r²SCAN gives Cu2ZnGeSe4 [I-4] an average volume per atom of 22 Å³/atom. In the lab, Cu2ZnGeSe4 (I-42m) shows a volume of 21.73 Å³/atom (diffraction).
r2SCAN+D3(BJ) predicts that HfTiSe3Te [Pm] has an average volume per atom of 25 Å³/atom.
GGA-PBEsol predicts that Sc3Mn2IrSnGe2 [Amm2] has a magnetic moment per atom of 0.6 μ_B/atom.
PET-OMat-S (machine-learned potential) predicts that CaNiCu4 [P-6m2] has a Hill-averaged shear modulus G_H of 48.87 GPa, an E_VRH of 126.3 GPa, a C11 of 152.0 GPa, a C12 of 66.18 GPa, a C13 of 70.33 GPa and a C33 of 200.6 GPa.
r²SCAN gives the (101) surface of Ti2MoGe2 [P4/mbm] (12.3 Å film) a work function Φ of 4.0 eV.
r²SCAN predicts that yttrium indium nitride (Y3InN) [Pm-3m] has a unit-cell edge length a of 4.810 Å, a density of 5.902 g/cm3, a ⟨d_NN⟩ of 2.604 Å and a mean nearest-neighbour (NN) distance of yttrium for a coordination number of 2 of 2.405 Å.
HSE06 predicts that a (100)-oriented surface of Sr2Ti2Bi2OF2 [I4/mmm] (6.1 Å film) has a computed band-gap energy of 0.0 eV.
SevenNet-0+D3(BJ) (machine-learned potential) gives Sr4SiGeO8 [Pc] a transverse sound velocity v_t of the polycrystalline aggregate of 3.000 km s⁻¹ and a Debye temperature Θ_D from the average sound velocity of 407.7 K.